{"compound": "NaLiSbNbO6", "space_group": "R3", "method": "r2SCAN", "calculated widest gap near the Fermi level [eV]": 3.123, "calculated gap between filled and empty levels [eV]": 3.123}
{"compound": "AuCu2Sn", "space_group": "Ama2", "method": "PBE", "density of states within about 0.2 eV of the Fermi level [states/eV per atom]": 0.263}
{"compound": "demicheleite-(I) (BiSI)", "space_group": "Pnma", "expt.": "formation enthalpy = -121.7 kJ/mol (powder, 298 K, EMF of concentration cells)", "method": "PET-MAD-S 1.6 (machine-learned potential)", "formation energy [eV per atom]": -0.59}
{"compound": "AlB2N2P(100) surface", "space_group": "Imm2", "system": "7.7 Å thick film", "method": "PET-MAD-S 1.6 (machine-learned potential)", "surface energy [J/m²]": 1.67}
{"compound": "Hf4CN3", "space_group": "Pm-3m", "system": "neutral N-on-C antisite, 32-atom cell, from the pure elements", "method": "PET-OMat-S (machine-learned potential)", "formation energy [eV]": -1.39}
{"compound": "ordered Ge0.25Si0.75O2", "space_group": "C2/m", "system": "aluminum at the silicon position (site 2 of 2), x_Al = 16.7%", "method": "PBEsol", "lattice constant a [Å]": 8.555, "lattice constant b [Å]": 5.500, "lattice constant c [Å]": 4.280, "mean distance from the doped site to its 6 nearest neighbours [Å]": 1.872, "change in volume per atom [%]": 1.854}
{"compound": "ordered CsBr0.5I0.5", "space_group": "P4/mmm", "method": "PBEsol", "static dielectric constant": 8.0}
{"compound": "Al3In2GaSe6", "system": "sheet", "method": "MS2", "remark": "doubtful", "ionization energy [eV]": 5.98}
{"compound": "ordered Hf0.5Zr0.5O2", "space_group": "Pc", "method": "PBE0@PBE", "calculated band gap [eV]": 6.75}
{"compound": "ordered Mg0.5Zn0.5O", "space_group": "Cmmm", "system": "aluminum at the zinc position, biaxial ε∥ = +1.6% on (001) ≡ {001}_tet, doping level 1/8", "expt.": "Mg0.5Zn0.5O (alloy, P63mc): band gap = 4.5 eV (film)", "method": "PBE+rVV10L", "calculated widest gap near the Fermi level [eV]": 1.804, "calculated gap between filled and empty levels [eV]": 0.000}
{"compound": "WSeTe", "space_group": "P63mc", "system": "atomically thin sheet, 1-layer-thick film", "method": "r²SCAN+rVV10", "remark": "doubtful", "electron affinity [eV]": 3.36}
{"compound": "CdHgSTe", "space_group": "P3m1", "method": "PBE", "lattice constant a [Å]": 4.443, "lattice constant c [Å]": 7.312, "density [g/cm³]": 6.278, "mean distance to the nearest neighbour [Å]": 2.663, "mean distance from Te to its 4 nearest neighbours [Å]": 2.831}
{"compound": "L10 FeNi", "space_group": "P4/mmm", "system": "(110) surface, 8.7 Å film", "method": "PBEsol", "density of states within about 0.2 eV of the Fermi level [states/eV per atom]": 0.870, "spin polarisation near the Fermi level [%]": -60.31, "largest spin moment on one atom [μB]": 2.887}
{"compound": "TaW2C3", "space_group": "P-6m2", "system": "(11-20) surface, 5.9 Å film", "method": "PBEsol", "density of states within about 0.2 eV of the Fermi level [states/eV per atom]": 0.584}
{"compound": "Ti2ZrNbSi8", "space_group": "Cm", "method": "AM05", "remark": "doubtful: it includes the strain energy of another functional's geometry", "energy of mixing from TiNbSi4 and TiZrSi4 in the Amm2 structure [meV/atom]": 2.449}
{"compound": "Bi6Te6Se2S", "system": "atomically thin sheet", "method": "HSE06", "ionization energy [eV]": 5.85}